{"compound": "zinc-blende GaBi", "space_group": "F-43m", "method": "GGA-PBEsol", "remark": "without LO-TO splitting", "top zone-centre optical mode [cm^-1]": 182}
{"compound": "Heusler AlFe2V", "method": "LDA", "remark": "without LO-TO splitting", "top zone-centre optical mode [cm^-1]": 398}
{"compound": "Pb3Cu3Sb2WO14", "space_group": "P321", "method": "CHGNet 0.3.0 (machine-learned potential)", "remark": "without LO-TO splitting", "top zone-centre optical mode [cm^-1]": 674}
{"compound": "tetragonal WO3", "space_group": "#130", "method": "PET-OMat-S (machine-learned potential)", "remark": "without LO-TO splitting", "top zone-centre optical mode [cm^-1]": 1012}
{"compound": "K2GeF6", "space_group": "P-3m1", "system": "+0.5% uniaxial strain along [0001]", "method": "GGA-PBEsol", "remark": "without LO-TO splitting", "top zone-centre optical mode [cm^-1]": 581, "experiment": "unstrained K2GeF6 (P-3m1): highest zone-centre phonon = 630 cm⁻¹ (powder, Raman)"}
{"compound": "Ti2PbBaO6", "space_group": "#99", "method": "GGA-PBE", "remark": "without LO-TO splitting", "top zone-centre optical mode [cm^-1]": 737}
{"compound": "CsCd4P3", "space_group": "R-3m", "method": "LDA", "remark": "without LO-TO splitting", "top zone-centre optical mode [cm^-1]": 292}
{"compound": "PdCuNiSn", "space_group": "Pmn21", "method": "MACE-MPA-0 (machine-learned potential)", "remark": "without LO-TO splitting", "top zone-centre optical mode [cm^-1]": 203}
{"compound": "TiCoRuSi6", "space_group": "#107", "method": "PET-OMat-S (machine-learned potential)", "remark": "without LO-TO splitting", "top zone-centre optical mode [cm^-1]": 404}
{"compound": "AlYO3", "space_group": "#160", "method": "MACE-MPA-0 (machine-learned potential)", "remark": "without LO-TO splitting", "top zone-centre optical mode [cm^-1]": 740}
{"compound": "KSrCO3F", "space_group": "P-6m2", "system": "+3% uniaxial strain along [0001]", "method": "GGA-PBEsol", "remark": "without LO-TO splitting", "top zone-centre optical mode [cm^-1]": 1430}
{"compound": "ZnSnSb2", "space_group": "I-42d", "system": "at 2 GPa", "method": "GGA-PBEsol", "remark": "without LO-TO splitting", "top zone-centre optical mode [cm^-1]": 217}